{"formula": "diamond (carbon)", "case": "sheared by +3.38% between the [001] and [110] axes", "xc": "AIREBO (force field)", "energy relative to the unstrained cell [meV/atom]": 15.07, "shear stress [GPa]": 25.30}
{"formula": "MoBr6", "sg": "R-3", "case": "P = 4 GPa", "xc": "LDA", "volume [Å³/atom]": 23}
{"formula": "wurtzite aluminium antimonide", "sg": "P63mc", "lab value": "AlSb (F-43m): band gap = 1.6 eV (300 K)", "xc": "TM", "computed band gap [eV]": 1.1}
{"formula": "Ag2SiS3", "sg": "Cc", "xc": "MS0", "volume [Å³/atom]": 21}
{"formula": "In3AlP3As", "sg": "Amm2", "case": "+2.4% biaxial strain in the (010) plane, other dimensions held", "xc": "SCAN+rVV10", "energy relative to the unstrained cell [meV/atom]": 13.04, "mean in-plane stress, positive in tension [GPa]": 3.820}
{"formula": "tellurium", "sg": "P3121", "case": "+0.5% strain applied along the [0001] axis", "lab value": "unstrained Te (P3121): volume = 33.94 Å³/atom (diffraction)", "xc": "PBEsol", "remark": "doubtful: it relaxed to a cell whose proportions differ from the given one's by over 8%", "volume [Å³/atom]": 32}
{"formula": "BiTaO4", "sg": "C2/c", "lab value": "BiTaO4 (phase not stated): band gap = 2.7 eV", "xc": "r2SCAN", "computed band gap [eV]": 3.5}
{"formula": "MnTiF6", "sg": "Fm-3m", "xc": "MGGAC", "largest spin moment on one atom [μB]": 4.651}